{"compound": "Zn2Ge5N8", "space_group": "P-42m", "method": "hybrid DFT (HSE06)", "calculated Eg [eV]": 2.88}
{"compound": "Fe7Co2 (01-13) surface", "space_group": "#164", "method": "DFT (r2SCAN)", "E_vac − EF [eV]": 4.90}
{"compound": "Sb3O4F7", "space_group": "#11", "method": "hybrid DFT (HSE06)", "calculated Eg^dir [eV]": 3.92, "calculated Eg^SOC [eV]": 3.76}
{"compound": "Ba4CaZnSe2O12 (10-17) surface", "space_group": "#166", "method": "DFT (r2SCAN)", "γ_surf [J/m^2]": 0.78}
{"compound": "PbMg8Si7F48", "space_group": "R-3", "method": "DFT (r2SCAN)", "magnetic moment per atom [μ_B/atom]": 0.00}
{"compound": "Ta27Se8S4", "space_group": "#12", "method": "DFT (r2SCAN)", "average volume per atom [Å3/atom]": 19.2}
{"compound": "MgB16N16", "space_group": "#187", "method": "DFT (r2SCAN)", "average volume per atom [Å3/atom]": 19.7}
{"compound": "Ba3TiO5", "space_group": "#130", "method": "hybrid DFT (HSE06)", "calculated Eg [eV]": 4.53}
{"compound": "TaB", "space_group": "#62", "method": "DFT (r2SCAN)", "magnetic moment per atom [μ_B/atom]": 0.00}
{"compound": "Ba2YO3F", "space_group": "P4/nmm", "method": "DFT (r2SCAN)", "shear modulus G [GPa]": 37, "tensile modulus [GPa]": 96}
{"compound": "Hf4ZnPb2", "space_group": "#139", "method": "r2SCAN+rVV10", "formation energy from the elements [eV per atom]": -0.09}
{"compound": "Zr5Pb2B8", "space_group": "#187", "method": "DFT (r2SCAN)", "maximum phonon frequency ω_max at the Gamma point (no NAC) [cm-1]": 738}
{"compound": "Ni3GaSi5", "space_group": "#156", "method": "DFT (r2SCAN)", "calculated Eg [eV]": 0.00}
{"compound": "Cu3O2(O2)", "space_group": "#2", "method": "r2SCAN+U+rVV10", "average volume per atom [Å3/atom]": 10.6}
{"compound": "Lu2HgO4", "space_group": "C2/m", "method": "the study of doping limits (r2SCAN, against HSE06's band edges)", "Fermi-level limit for hole doping, measured upward from the top of the valence band [eV]": 1.09}
{"compound": "Sc2Ta3Hg2C4 (0001) surface", "space_group": "#166", "method": "the study of adsorption in HSE06 (starting from r2SCAN's structures)", "O adsorption energy (HSE06) [eV]": 2.02}
{"compound": "Cu3AsS4", "space_group": "P-43m", "method": "HSE06+D3", "calculated Eg^dir [eV]": 0.66, "calculated Eg^SOC [eV]": 0.14, "D_calc [g/cc]": 4.65, "formation energy with respect to competing phases [meV atom⁻¹]": 27, "experiment": "Cu3AsS4 (Pmn21): smallest direct gap = 1.44 eV (optical and photocurrent spectra), band gap = 1.28 eV (powder, diffuse reflectance absorption edge); Cu3AsS4 (enargite, Pmn21): density = 4.5 g/cm³ (specific gravity)"}
{"compound": "VWO5", "space_group": "#62", "method": "DFT (r2SCAN)", "average volume per atom [Å3/atom]": 13.3}
{"compound": "Y2Si2O7", "space_group": "C2/c", "method": "r2SCAN+rVV10", "calculated Eg^dir [eV]": 4.61}
{"compound": "Ca2Cu6Pt7AuO24", "space_group": "P-1", "method": "r2SCAN+U", "Debye sound velocity [km/s]": 3.23, "longitudinal sound velocity along the fastest direction [km/s]": 6.39, "minimum sound velocity over all directions [km/s]": 2.52, "acoustic impedance Z (polycrystal) [MRayl]": 54.7, "Cahill–Watson–Pohl κL,min at T = 300 K [W/(m K)]": 1.14}
{"compound": "NaAcMg4Zn12N12", "space_group": "P3", "method": "HSEsol", "average volume per atom [Å3/atom]": 11.6}
{"compound": "Hf2GeSiO8", "space_group": "#82", "method": "DFT (r2SCAN)", "shear modulus G [GPa]": 108, "tensile modulus [GPa]": 284}
{"compound": "ullmannite-type IrSbSe (1 0 0) surface", "method": "r2SCAN+rVV10", "γ_surf [J/m^2]": 1.45}
{"compound": "Cs2SrSiO4", "space_group": "#29", "method": "DFT (r2SCAN)", "D_calc [g/cc]": 4.66, "formation energy with respect to competing phases [meV atom⁻¹]": 28, "atomization energy per atom [eV per atom]": 5.02}